Crystal & Space group & System & Theory & Remark & Result & experiment \\
\hline
HfCu2 & P6/mmm & - & HSEsol & - & electronic DOS in a window of about ±0.2 eV centered on the Fermi energy 0.349 states/eV per atom; Fermi-surface average of v_F 5.707 10⁵ m/s & - \\
eta-AuSn4 & Ccce & - & r2SCAN+SOC & - & average volume per atom 25.4 A^3/atom & AuSn4 (Aea2): volume = 24.84 Å³/atom (diffraction) \\
TaVPd2Si4 & P4/mmm & - & PET-MAD-S 1.6 (machine-learned potential) & - & C44 74.54 GPa; ν_H 0.363 & - \\
TlNbO3 & R3m & - & HSE12 & - & lowest Γ-point phonon frequency excluding acoustic modes (imaginary reported as negative) 106.3 cm-1 & - \\
VHfS4 & P-6m2 & - & rVV10 & - & average volume per atom 20.3 A^3/atom & - \\
YCu4Ag & F-43m & - & DFT-r2SCAN & - & ρ 8.411 g/cm3; mean distance to the closest neighbouring atom 2.635 angstrom; a-axis length 7.088 angstrom; mean distance d_avg of the 6 nearest atoms from the Cu site 2.506 angstrom & - \\
Ba3NF3 & P21/m & - & PBEsol+D3 & - & average volume per atom 21.9 A^3/atom & - \\
CsNaMoCl6 & P312 & - & r2SCAN+rVV10 & - & largest local spin magnetic moment μ_spin 1.514 μB & - \\
AlNbO4 & Cmmm & uniaxial [100] strain of -1.5% & DD-PBE0 & - & calculated VBM–CBM gap 3.37 eV & - \\
GaAlSb2 & Pmm2 & - & DFT-r2SCAN & - & ρ 4.844 g/cm3; mean distance to the closest neighbouring atom 2.661 angstrom; a-axis length 4.357 angstrom; unit-cell edge length b 13.07 angstrom; c-axis lattice parameter 6.143 angstrom; mean distance d_avg of the 4 nearest atoms from the Sb site 2.665 angstrom & - \\
SrSnN & P4/nmm & - & DFT-PBEsol & - & C33 200.2 GPa; C44 40.06 GPa; directionally averaged bare plasma frequency 5.096 eV; intraband plasma energy for polarisation parallel to the basal plane 6.096 eV; c-axis Drude plasma frequency 1.890 eV; direction-averaged ρλ 20.88 10⁻¹⁶ Ω m² & - \\
Ti2Si & P-62m & - & DFT-r2SCAN & - & a-axis length 6.861 angstrom; c-axis lattice parameter 3.457 angstrom; ρ 4.377 g/cm3; mean distance to the closest neighbouring atom 2.579 angstrom; smallest separation between any titanium atom and another atom 2.477 angstrom & - \\
Be2SnSiP4 & I-4 & biaxially strained by +3% in the (001) plane, cell otherwise fixed & DFT-HSE06 & - & calculated VBM–CBM gap 1.80 eV & - \\
Li3Ga & Fm-3m & - & DFT-HSE06 & - & lowest Γ-point phonon frequency excluding acoustic modes (imaginary reported as negative) 205.1 cm-1 & - \\
cristobalite-type PNO & I212121 & ε = +1.6% along [100], all other strain components zero & DFT-HSE06 & - & calculated VBM–CBM gap 6.76 eV & - \\
CuGaSe2 & P3m1 & - & rev-vdW-DF2 & - & electronic DOS in a window of about ±0.2 eV centered on the Fermi energy 0.206 states/eV per atom; Fermi-surface average of v_F 2.492 10⁵ m/s & - \\
gamma-Nb4N3 & I4/mmm & - & DFT-r2SCAN & - & electronic DOS in a window of about ±0.2 eV centered on the Fermi energy 0.364 states/eV per atom & - \\
WAl5 & R32 & ε = +3.6% along [1-100], all other strain components zero & LDA (VWN) & - & electronic DOS in a window of about ±0.2 eV centered on the Fermi energy 0.263 states/eV per atom & - \\
CsPbBiBr6 & P312 & - & DFT-r2SCAN & - & effective mass of electrons 0.72 mₑ & - \\
Zr6AgAuZn4 & I4/mmm & - & DFT-PBEsol & doubtful: the cells may differ in a second way, such as a distortion that only some of them made, so their differences needn't come from the stated change & mean distance to the closest neighbouring atom 2.883 angstrom & - \\
AuCuAl & P3m1 & - & DFT-PBEsol & - & lowest Γ-point phonon frequency excluding acoustic modes (imaginary reported as negative) 84.32 cm-1 & - \\
HfZr3Pd8 & Immm & - & r2SCAN+SOC & - & average volume per atom 17.1 A^3/atom & - \\
LaPdGe2Si & I4mm & ε_biax = -2% in the (100) plane & DFT-PBEsol & - & lowest Γ-point phonon frequency excluding acoustic modes (imaginary reported as negative) 96.33 cm-1 & - \\
Sr2ZnO3 & Immm & - & rigid-ion Morse (force field) & - & lowest Γ-point phonon frequency excluding acoustic modes (imaginary reported as negative) -193.0 cm-1 & - \\